Formula; Space group; Method; Computed energy band gap [eV]; experiment
trirutile-type magnesium tantalate; -; GW (G0W0 from r2SCAN); 4.8; band gap 4.28 eV (absorption edge in optical transmission)
ScZr₁₁; #191; r²SCAN; 0.0; -
Fr₅TlCl₆; #12; r2SCAN+rVV10; 4.7; -
HfFe₂SiC; #63; HSE; 0.0; -
EuCuF₆; #148; HSE; 3.9; -
TaV3Se8; R-3m; HSE; 0.0; -
InAl₃Sb₄; #215; GW (G0W0 from r2SCAN); 1.7; -
LiIn(SeO₄)₂; #12; HSE; 4.4; -
AgPd₂S₃; #164; HSE; 0.5; -
AuTeI; P21/c; HSE; 1.4; optical gap 0.9 eV (approximate value, spectral reflectance)
Li₂BaNpF₈; #5; HSE; 4.0; -
CsLiTlSb; #160; r2SCAN+rVV10; 0.7; -
tetradymite (Bi₂Te₂S); #166; GW (G0W0 from r2SCAN); 0.8; band gap 0.22 eV (polycrystal, from the Seebeck coefficient against temperature)
MgV₄O₁₀; #2; HSE; 2.6; -
C₁₃H₁₃BrN₂O₃; #2; r2SCAN+rVV10; 4.1; -
Ag₁₂In₃Sn; #123; r²SCAN; 0.0; -